First-principles data

compound  symmetry  case  method  remark  result  expt.
O6SnTi2  P-31m  -  r2SCAN  -  atomic volume 10.8 Å³/atom  -
RuTaVW  F-43m  -  PET-OMAD-S (machine-learned potential)  -  G_Hill 102.3 GPa; Hill Young's modulus EH 269.5 GPa; elastic tensor component C11 379.8 GPa; elastic tensor component C12 178.2 GPa; elastic tensor component C44 103.3 GPa; Voigt-Reuss-Hill Poisson ratio ν_VRH 0.317  -
Rb2Li2OBr2  I4/mmm  -  MACE-MPA-0 (machine-learned potential)  without LO-TO splitting  top zone-centre optical mode 404 cm^-1  -
Pt6Si4Zr  P-6m2  -  WC  -  calculated energy gap 0.00 eV  -
C40 NbSi2  P6422  -  HSE06  -  density of states N(E) averaged over approximately EF ± 0.2 eV 0.289 states/eV per atom  -
AgI  Cmme  -  rVV10  -  lowest optical-branch frequency at the BZ center (negative for an imaginary mode) -25.62 cm^-1  -
AgPt2Zn  P4/mmm  -  BLYP  -  E_form -0.34 eV atom⁻¹  -
IrLiSnZr  F-43m  -  HSE06  without LO-TO splitting  top zone-centre optical mode 387 cm^-1  -
Al4CuIr2  R-3m  [1-100], [11-20] shear strain component = +1.5%  r2SCAN  -  lowest optical-branch frequency at the BZ center (negative for an imaginary mode) 72.70 cm^-1  -
CaGa3  Pm-3m  -  HSEsol  -  lowest optical-branch frequency at the BZ center (negative for an imaginary mode) 71.89 cm^-1  -
Cr3Sb8W  P422  -2.4% equibiaxial strain in (110)  LDA  -  calculated energy gap 0.00 eV  -
BiNaTe2Zr2  R-3m  -  LDA  -  atomic volume 26.5 Å³/atom  -
Bi2O2Se  I4/mmm  +3% equibiaxial strain in (100)  LDA  -  atomic volume 18.8 Å³/atom  unstrained Bi2O2Se (I4/mmm): volume = 18.49 Å³/atom (diffraction)
ordered Cs0.5Rb0.5VN2  F-43m  [110] axis strained by +2%, remaining dimensions unchanged  HSE06  -  average nearest-neighbour interatomic distance 2.197 Å; shortest Cs nearest-neighbour distance 3.421 Å; d_max from Cs to its first coordination shell 3.616 Å  -
ordered Al0.6Ga0.4P0.2As0.8  Imm2  -  PET-OMAD-S (machine-learned potential)  -  atomic volume 22.3 Å³/atom  -
AsPS4Ti4  P2/m  -  LDA  doubtful: it includes the strain energy of another functional's geometry  E_form -1.30 eV atom⁻¹  -
AuCsTe3  C2/c  -  PBEsol  doubtful  low-frequency dielectric constant 24.7  -
TaWPd6  Cmmm  -  PET-OMat-S (machine-learned potential)  -  polycrystalline transverse sound velocity 2.419 km s⁻¹; Debye temperature ΘD from the average sound velocity 325.2 K  -
Sr10MgCd  I4/mmm  -  MACE-MPA-0 (machine-learned potential)  -  lowest optical-branch frequency at the BZ center (negative for an imaginary mode) 36.20 cm^-1  -
Cl2HRb  I4/mcm  -  PBEsol  -  atomic volume 25.6 Å³/atom  -
In3S3Sb  Cm  -  r2SCAN  -  lattice constant a 14.42 Å; b-axis length 4.197 Å; lattice parameter c 7.354 Å; calculated density 4.284 g cm⁻³; average nearest-neighbour interatomic distance 2.505 Å; β angle of the conventional unit cell 101.5 °  -
Au2Ca4P4PdPt  Imm2  -  r²SCAN+SOC  -  mixing energy relative to Ca2PdAuP2 and Ca2PtAuP2 in the P-6m2 structure -1.675 meV/atom  -
Ag2BeSeSnTe3  P1  -  r2SCAN  -  E_form -0.29 eV atom⁻¹  -
Ag3SSe3Ta  R3m  -0.75% equibiaxial strain in (0001)  PBEsol  doubtful: two programs disagree under PBEsol  signed birefringence (nε − nω) 0.043  -